Formula & Symmetry & System & Theory & Remark & Result & experiment \\
\hline
LaAsO4 & I41/amd & - & PBE & - & shear modulus (Hill average) 35.47 GPa; Young's modulus (Hill average) 95.57 GPa; elastic constant C11 174.3 GPa; elastic constant C12 32.46 GPa; elastic constant C13 78.42 GPa; elastic constant C33 248.9 GPa & - \\
spinel ZnSc2O4 & - & - & MACE-MPA-0+D3(BJ) (machine-learned potential) & - & energy of formation -3.12 eV per atom & - \\
IrRhAs2I2 & - & sheet & MACE-MPA-0 (machine-learned potential) & doubtful: the cell and its end members may not have kept one structure & energy of mixing from RhAsI and IrAsI as such sheets -3.789 meV/atom & - \\
InB2N3 & #167 & sheet, 2 layers & HSE06@PBE & - & computed smallest direct gap 3.633 eV & - \\
PtPdNi2Si2Ge2 & Pm & - & MACE-MPA-0 (machine-learned potential) & - & volume 14.4 Å³ per atom & - \\
NaInSe2 & #166 & - & MACE-MPA-0 (machine-learned potential) & - & volume 24.7 Å³ per atom & volume 23.79 Å³/atom (diffraction) \\
InAlP2 & P3m1 & Pb substituting for Al, 1 in 9 & PET-OMat-S (machine-learned potential) & - & substitution energy 1.98 eV & - \\
L12 Co3Al(111) surface & - & 4.1 Å film & PBEsol & - & net moment 1.13 μB per atom & - \\
ordered WSe1.5S0.5 & #8 & sheet, 2 layers & PBE+D3(BJ) & - & cleavage energy 0.60 J/m² & - \\
Ge2SiC(11-20) surface & #156 & 5.2 Å film & PBEsol & doubtful & density of states within about 0.2 eV of the Fermi level 0.198 states/eV per atom & - \\
iron platinum & - & (110) film, about 8 Å thick, with Ni for the outermost Fe & PBEsol & - & work function 5.17 eV & - \\
epsilon-tantalum nitride(10-10) surface & #189 & 10.5 Å film & PBEsol & - & mean distance to the nearest neighbour 2.016 Å; distance between the film's outermost nuclei 8.942 Å; shortest distance between two atoms 1.918 Å & - \\